Computed values

TaNbC2 (P-3m1) / GGA-PBE / basal-plane ρλ: 13.57 10⁻¹⁶ Ω m² / bulk resistivity × MFP, c direction: 8.266 10⁻¹⁶ Ω m²
Sc$_{4}$IrPtGa$_{2}$ (R-3m) / GGA-PBE / calculated energy band gap: 0.00 eV
rutile titanium dioxide (P4$_{2}$/mnm), -3% (100) biaxial strain / r²SCAN / calculated lowest direct bandgap: 2.513 eV; vs measured: unstrained TiO2 (rutile, P42/mnm): smallest direct gap 3.2 eV
zinc blende indium arsenide, -2.4% equibiaxial strain in (001), other strain components zero / LDA (remark: without LO-TO splitting) / highest-frequency Γ mode without LO–TO splitting: 230 cm^-1; vs measured: unstrained InAs (F-43m): highest zone-centre phonon 216.3 cm⁻¹ (Raman line scan)
Ti$_{2}$Mo$_{2}$CN$_{3}$ (Imm2), [001], [100] shear strain component = +4.5% / MACE-MPA-0 (machine-learned potential) / strain energy E$_{s}$: 8.643 meV atom⁻¹ / shear stress: 6.178 GPa
rock salt nickel oxide, +2.4% (001) biaxial strain / GGA-PBE (remark: not the ground state; doubtful) / density: 6.649 g cm⁻³ / average nearest-neighbour interatomic distance: 2.012 Å / minimum distance from Ni to its nearest neighbors: 2.012 Å / out-of-plane strain normal to (001): -4.266 %; vs measured: unstrained NiO (Fm-3m): density 6.69 g/cm³ (293 K)
zinc blende scandium nitride (F-43m) / GW (G0W0@LDA) / calculated energy band gap: 3.56 eV; vs measured: ScN (rock salt, Fm-3m): band gap 1.2 eV (ARPES)
LaB$_{6}$ (lanthanum hexaboride) (Pm-3m) / LDA / formation energy from the elements: -0.57 eV/atom; vs measured: formation enthalpy -400 kJ/mol, or -0.592 eV/atom (cubic hexaboride)
TiNiSi (F-43m), -0.8% uniaxial strain along [111] / GGA-PBE (remark: doubtful) / mean high-frequency relative permittivity: 21.61 / static refractive index n(0) averaged over directions: 4.649
MnFeNi$_{2}$P$_{2}$ (Pmn2$_{1}$), [100] axis strained uniaxially by +2% / LDA / average DOS within approximately ±0.4 eV of the Fermi level: 0.733 states/eV per atom / spin polarization near E$_{F}$: -43.38 % / largest local spin magnetic moment μ$_{spin}$: 2.406 μB
SnAl2HfO6 (P4/mmm) / r²SCAN / volume: 10.0 A^3/atom
Sr$_{3}$SeTe$_{2}$ (P-6m2) / r²SCAN / volume: 35.7 A^3/atom
MgBe$_{4}$Au$_{3}$ (R3) / SCAN / average DOS within approximately ±0.2 eV of the Fermi level: 0.183 states/eV per atom
PbTiO$_{3}$ (lead titanate) (Amm2), using the PbZrO$_{3}$ cell parameters / GGA-PBEsol / average nearest-neighbour interatomic distance: 1.970 Å / ⟨d⟩ from the Ti site to its 6 NNs: 2.108 Å
GeSi$_{3}$ (R3m), at 1.5 GPa / GGA-PBE (remark: without LO-TO splitting) / highest-frequency Γ mode without LO–TO splitting: 491 cm^-1; vs measured: Si0.75Ge0.25 (diamond-type random alloy, Fd-3m): highest zone-centre phonon 502 cm⁻¹ (film, 300 K, Raman scattering)
TlPbI2Br (P4/mmm), at 1.5 GPa / GGA-PBEsol / dilatation ΔV/V: -6.347 %
Mo$_{2}$S$_{3}$Te (Pmn2$_{1}$) / LDA (remark: doubtful: it includes the strain energy of another functional's geometry) / formation energy from the elements: -0.87 eV/atom
Pd$_{2}$CoNiO$_{4}$ (P2/m), [001] axis strained uniaxially by -3% / PET-OMat-S (machine-learned potential) / volume: 10.8 A^3/atom
Ta$_{2}$W$_{2}$C$_{3}$N (Fmm2), -4.5% (001) biaxial strain / PET-MAD-S 1.6 (machine-learned potential) / volume: 10.1 A^3/atom
CSi$_{2}$ (P-3m1) / GFN1-xTB (tight binding) (remark: doubtful: it relaxed to a cell whose proportions differ from the given one's by over 8%) / bulk modulus K: 135 GPa
YAlO$_{3}$ (yttrium orthoaluminate) (R-3c), using the LaAlO$_{3}$ cell parameters / GGA-PBEsol / average nearest-neighbour interatomic distance: 1.999 Å / ⟨d⟩ from the Y site to its 12 NNs: 2.689 Å
YIn$_{3}$N$_{4}$ (Cmmm) / LDA / volume: 12.8 A^3/atom
GaAl$_{4}$PAs$_{4}$ (R3m), +2% (0001) biaxial strain / r²SCAN / strain energy E$_{s}$: 9.617 meV atom⁻¹ / mean in-plane normal stress in the tension-positive convention: 3.330 GPa
Ga$_{2}$Se$_{2}$Te (R3m) / LDA / calculated energy band gap: 0.00 eV
ScAsSe2Te, sheet, on the lattice of ScSbSe2Te / MS2 (remark: doubtful) / calculated energy band gap: 0.30 eV
CrMnPGe (Cm) / GGA-PBEsol (remark: doubtful) / volume: 12.4 A^3/atom
In$_{2}$GaAlN$_{4}$ (P3m1) / GGA-PBE / volume: 13.6 A^3/atom
GeSiO4 (P21/c) / LDA / m$_{h}$* (harmonic average over directions): 1.254 m₀
ZrTi$_{3}$Si$_{4}$ (P2$_{1}$/m) / r²SCAN / formation energy from the elements: -0.82 eV/atom
YInN2 (I41/amd) / PET-OMat-S+D3(BJ) (machine-learned potential) / volume: 13.6 A^3/atom
GeS (germanium monosulfide) (P6$_{3}$/mmc) / revPBE (remark: doubtful: it includes the strain energy of another functional's geometry) / total energy with respect to the Cmcm structure: 76.95 meV atom⁻¹
Ga$_{3}$Al$_{2}$P$_{5}$ (R3m) / GFN1-xTB (tight binding) / volume: 22.0 A^3/atom